DFT results

- rhombohedral SbFeO₃ (R3m), -0.75% uniaxial strain parallel to [0001]: DFT-r2SCAN magnetic moment per atom 0.00 Bohr magnetons per atom
- orthorhombic NiPdV (Imm2): DFT-PBE formation energy from the elements -0.23 eV/atom
- orthorhombic Zn₅Pt₅Li₂ (Cmm2): DFT-PBEsol formation energy from the elements -0.35 eV/atom
- cubic NiMg₃O₄ (Pm3̄m): CHGNet 0.3.0 (machine-learned potential) (remark: not the ground state) volume per atom 9.5 Å3/atom
- TaNb3Si2C6 (P3m1): DFT (LDA) calculated VBM–CBM gap 0.00 eV
- hexagonal FeCo (P6̄m2), biaxial ε∥ = -1.5%, (0001) plane: DFT-PBE strain perpendicular to the (0001) plane 1.149 %
- tetragonal BaTiO3 (P4mm): GW (G0W0@LDA) calculated VBM–CBM gap 3.38 eV; vs measured: band gap = 3.2 eV
- monoclinic Ti₃ZrN₄ (C2/m), biaxial ε∥ = +1%, (010) plane: DFT-PBE volume per atom 10.4 Å3/atom
- monoclinic Nb₄Ta₂C₃ (C2/m), 50% unlike-species pairs, C2/m ordering: TPSS calculated VBM–CBM gap 0.00 eV
- CuTlO2 (P63/mmc): DFT-PBEsol formation energy from the elements -0.61 eV/atom
- KLiBi2O6 (R32): GW (G0W0@PBE) calculated Eg^dir 0.771 eV
- Cu2CdSnO4 (P-3m1), at 4 GPa: DFT-r2SCAN near-Fermi-level density of states (DOS, window half-width ≈ 0.2 eV) 0.311 states/eV per atom, spin polarization near the Fermi level -67.18 %, maximum local spin moment 0.195 μ_B
- tetragonal NiPt₂Fe₂ (I4mm), same cell size and shape as Fe₂Co₂Ni: DFT-PBEsol average nearest-neighbor distance 2.352 Å, average distance from the Pt site to its 14 nearest neighbors 2.661 Å
- tetragonal Ti₂PbBaO₆ (I4mm): LDA+U hole effective mass (harmonic mean over directions) 0.861 mₑ
- rhombohedral Ag₄Fe₁₂NdMg₁₂ (R3m): DFT-PBE volume per atom 16.6 Å3/atom
- tetragonal SnNbBa₂O₆ (P4/mmm): MACE-MPA-0 (machine-learned potential) (remark: without LO-TO splitting) highest Γ-point phonon frequency 497 cm⁻¹
- monoclinic SnK₂Cl₆: SCAN formation energy from the elements -1.70 eV/atom; vs measured: SnK2Cl6 (Fm-3m): formation enthalpy = -1518 kJ/mol (single crystal, 298 K)
- rhombohedral Fe₂BiTiO₆ (R3), ε_biax = +2% in the (0001) plane, all other strains zero: CHGNet 0.3.0 (machine-learned potential) strain energy 8.795 meV/atom, mean in-plane stress (negative in compression) 5.632 GPa
- monoclinic V₂TaNbO₈ (Pm), ε_biax = +1.5% in the (001) plane, all other strains zero: DFT-PBE near-Fermi-level density of states (DOS, window half-width ≈ 0.4 eV) 0.389 states/eV per atom, spin polarization near the Fermi level 77.53 %, maximum local spin moment 1.823 μ_B, strain energy 5.913 meV/atom, mean in-plane stress (negative in compression) 5.757 GPa
- TiCoSi (P-62m), +0.75% uniaxial strain along [0001]: DFT-PBEsol length of lattice vector a 5.951 Å, lattice parameter c 3.712 Å, density 5.901 g/cc, average nearest-neighbor distance 2.394 Å, shortest Si–neighbor distance in the first coordination shell 2.304 Å, first-shell Si bond distance (max.) 2.595 Å
- monoclinic CdSnSi₂O₆ (C2/c): SevenNet-0 (machine-learned potential) lowest zone-center optical phonon frequency (negative if imaginary) 56.88 cm⁻¹
- CaBe2Ge2-type Pt₂SrAs₂, biaxial ε∥ = +3%, (001) plane: DFT-PBEsol strain perpendicular to the (001) plane -3.649 %
- InB2P3 (Fmm2): DFT (LDA) volume per atom 17.7 Å3/atom
- orthorhombic Mn₄ZnCdO₈ (F222): RPBE maximum local spin moment 3.478 μ_B